Simulation summary

- ordered Zn₀.₇₅Hg₀.₂₅Se [Pm, #6], biaxially strained by -0.5% in the (010) plane: MACE-MPA-0+D3(BJ) (machine-learned potential) energy relative to the unstrained cell 0.366 meV/atom, mean in-plane stress, positive in tension -0.484 GPa
- C1 Ti1 W1 [P3m1, #156], at 2.5 GPa: DFT (PBEsol) density of states within about 0.2 eV of the Fermi level 0.341 states/eV per atom, mean Fermi velocity 2.209 10⁵ m/s
- Co1 Hg1 O4 Pb2 [P4/mmm, #123]: r2SCAN meta-GGA density of states within about 0.2 eV of the Fermi level 0.434 states/eV per atom, spin polarisation near the Fermi level -67.84 %, largest spin moment on one atom 1.474 μB
- TaSnPtS6 [P3m1], at 3 GPa: DFT (PBEsol) density of states within about 0.2 eV of the Fermi level 0.229 states/eV per atom
- Ta1 W1 [Cmmm, #65], under uniaxial strain of +2% in the [010] direction: SevenNet-0 (machine-learned potential) energy relative to the unstrained cell 3.178 meV/atom, uniaxial stress, positive in tension 2.966 GPa
- inverse Heusler Mn2CoGe [F-43m], +1% uniaxial strain along [001]: DFT-LDA volume 11 Å³ per atom
- As2 Pb1 Si1 [R3m, #160]: PW91 density of states within about 0.2 eV of the Fermi level 0.456 states/eV per atom, mean Fermi velocity 6.750 10⁵ m/s
- TaN [P63/mmc]: DFT (PBEsol) volume 11 Å³ per atom [expt.: volume = 9.89 Å³/atom (diffraction)]